Simulation summary

According to HSE06, SrBeSbH (P3m1) has a calculated lowest direct bandgap of 2.762 eV and a reciprocal of the direction-averaged inverse hole effective mass of 0.412 m_e. According to HISS, the (010) surface of MgZn3S4 (Cm) (5.8 Å film) has a calculated lowest direct bandgap of 4.445 eV. In the lab, Zn0.75Mg0.25S (alloy, P63mc) shows a band gap of 3.95 eV (film, 300 K, optical transmission). At the HSE12 level, the (010) surface of BaSiTe$_3$ (P$\bar{1}$) (7.7 Å film) shows a calculated lowest direct bandgap of 2.261 eV. At the LDA level, a thin film exposing the (110) face of CuGaTe$_2$ (copper gallium telluride) (about 8 Å thick, with S for the outermost Te) shows a calculated lowest direct bandgap of 0.975 eV. At the HSE06 level, the (010) surface of Bi$_2$InS$_4$Cl (C2/m) (9.7 Å film) shows a calculated lowest direct bandgap of 2.455 eV. According to HSE06, the (100) surface of Mg$_2$CdSe$_2$Te (Cmc2$_1$) (6.5 Å film) has a calculated lowest direct bandgap of 3.259 eV. According to HSEsol, LuLi2KSb2 (#164) has a calculated lowest direct bandgap of 1.678 eV and a reciprocal of the direction-averaged inverse hole effective mass of 0.202 m_e. At the vdW-DF-cx level, Pb2ZnO2Cl2 (C2/m) shows a calculated lowest direct bandgap of 2.600 eV. According to HISS, the (001) surface of calcium vanadium nitride (Ca$_3$VN$_3$) (Cmcm) (7.5 Å film) has a calculated lowest direct bandgap of 1.085 eV. According to HSE12+SOC, the (11$\bar{2}$0) surface of InAl$_3$P$_2$As$_2$ (R3m) (8.0 Å film) has a calculated lowest direct bandgap of 2.477 eV. According to PBEsol, the (001) surface of bismuth gallium oxide (Bi$_3$GaO$_6$) (P2$_1$/c) (8.1 Å film) has a calculated lowest direct bandgap of 2.604 eV. At the r2SCAN level, the (010) surface of Ag$_2$HgSiS$_3$Se (Cm) (11.8 Å film) shows a calculated lowest direct bandgap of 1.290 eV. At the HSE06+D3 level, HfTiSSe$_3$ (C2/m) shows a calculated lowest direct bandgap of 0.647 eV. At the r2SCAN level, the (100) surface of perovskite calcium stannate (8.5 Å film) shows a calculated lowest direct bandgap of 2.130 eV. According to HSE06, the (100) surface of SrLaGaO$_4$ (strontium lanthanum gallate) (I4mm) (9.6 Å film) has a calculated lowest direct bandgap of 3.928 eV. At the PBEsol level, the (10-10) surface of CsMgBr3 (caesium magnesium bromide) (P63/mmc) (t_film = 13.1 Å) shows a calculated lowest direct bandgap of 4.218 eV.